DFT results

When Hf3SnO8 (#25) is calculated with SevenNet-l3i5 (machine-learned potential), the cell volume per atom is 11.5 Å³/atom.

We ran PET-OMat-S (machine-learned potential) on BiRuAl2O6 (R3) (at 5 GPa) and found that its cell volume per atom is 10.5 Å³/atom.

When Nb3VC3Si (P3m1) (-3% uniaxial strain along [1-100]) is calculated with PET-OMAD-S (machine-learned potential), the cell volume per atom is 11.6 Å³/atom.

We ran Tersoff (force field) on SiO2 (#180) (+1.6% isotropic strain within the (10-10) plane) and found that its cell volume per atom is 14.5 Å³/atom. Measurements on unstrained SiO2 (P6222) find a volume of 13.23 Å³/atom (diffraction).

When Al2S3 (Cc) is calculated with GGA-PBEsol, the cell volume per atom is 21.3 Å³/atom.

When LaPb3 (#221) is calculated with GGA-PBEsol, the cell volume per atom is 29.1 Å³/atom. In the lab, it shows a volume of 29.52 Å³/atom (diffraction).

We ran GGA-PBE on Y4NiCd (#216) and found that its cell volume per atom is 25.9 Å³/atom.

When AuSbV2O7 (#5) (+3% isotropic strain within the (001) plane) is calculated with PET-MAD-S 1.6+D3(BJ) (machine-learned potential), the cell volume per atom is 14.8 Å³/atom.

When HfNbC2 (#123) (+1.5% isotropic strain within the (001) plane) is calculated with GGA-PBE, the cell volume per atom is 12.0 Å³/atom.

When PbSc2B2Se7 (#155) is calculated with GGA-PBE, the cell volume per atom is 34.6 Å³/atom.

We ran GGA-PBE on BaBPF10 (#189) (+1.5% isotropic strain within the (0001) plane) and found that its cell volume per atom is 15.7 Å³/atom.

When SrCa2MgSi2 (#31) is calculated with GGA-PBE, the cell volume per atom is 28.6 Å³/atom.

We ran GGA-PBEsol on ZrNb4VN6 (#156) (12 GPa) and found that its cell volume per atom is 10.0 Å³/atom.

When orthorhombic GeS (Pnma) is calculated with rVV10, the cell volume per atom is 22.2 Å³/atom. Experimentally, it has a volume of 20.48 Å³/atom (diffraction).

When Cd6S3Se2Te (#156) (+1.5% isotropic strain within the (0001) plane) is calculated with Stillinger-Weber (force field), the cell volume per atom is 27.7 Å³/atom.

We ran rev-vdW-DF2 on PdSeS (#14) (uniaxial [001] strain of +1%) and found that its cell volume per atom is 19.9 Å³/atom.

We ran r2SCAN+D3(BJ) on CuSnO2 (#99) (2 GPa) and found that its cell volume per atom is 14.4 Å³/atom.

When Sn2Si (#156) is calculated with GGA-PBE, the cell volume per atom is 30.7 Å³/atom.

When marcasite-type RuAs2 (#58) (+3% isotropic strain within the (001) plane) is calculated with GGA-PBE, the cell volume per atom is 18.0 Å³/atom. Experimentally, unstrained RuAs2 (Pnnm) has a volume of 16.61 Å³/atom (diffraction).

We ran SevenNet-0 (machine-learned potential) on BaSrTi2O6 (#123) and found that its cell volume per atom is 12.7 Å³/atom.

When LaPrCl6 (#174) (+0.8% isotropic strain within the (0001) plane) is calculated with PET-OMat-S (machine-learned potential), the cell volume per atom is 27.2 Å³/atom.

When InBiGaAlSb4 (#39) (-2% isotropic strain within the (100) plane) is calculated with GGA-PBEsol, the cell volume per atom is 33.1 Å³/atom.

When HfSnO4 (#166) is calculated with SevenNet-0 (machine-learned potential), the cell volume per atom is 11.2 Å³/atom.

When GaIn2 (I4/mmm) is calculated with MACE-MPA-0 (machine-learned potential), the cell volume per atom is 24.5 Å³/atom.

When SiIn (#119) is calculated with PET-OMAD-S (machine-learned potential), the cell volume per atom is 20.7 Å³/atom.

When rutile-type IrO2 (uniaxial [001] strain of +2%) is calculated with PET-OMAD-S (machine-learned potential), the cell volume per atom is 10.6 Å³/atom. Experiment gives unstrained IrO2 (P42/mnm) a volume of 10.68 Å³/atom (diffraction).

We ran GGA-PBE on CSi2 (#12) and found that its cell volume per atom is 13.5 Å³/atom.

When cubic ZnTe (+1.2% isotropic strain within the (001) plane) is calculated with revPBE+D3(BJ), the cell volume per atom is 27.8 Å³/atom. Experiment gives unstrained ZnTe (F-43m) a volume of 28.22 Å³/atom (diffraction).

When CoP (#187) is calculated with LDA, the cell volume per atom is 11.4 Å³/atom. Experiment gives CoP (Pnma) a volume of 11.66 Å³/atom (diffraction).

We ran GGA-PBEsol on ZnSnN2 (#187) (uniaxial [1-100] strain of -1%) and found that its cell volume per atom is 12.8 Å³/atom.

We ran PET-MAD-S 1.6 (machine-learned potential) on Ta2GeSn (P3m1) and found that its cell volume per atom is 22.5 Å³/atom.

When HfTiS4 (#11) is calculated with GGA-PBE, the cell volume per atom is 18.8 Å³/atom.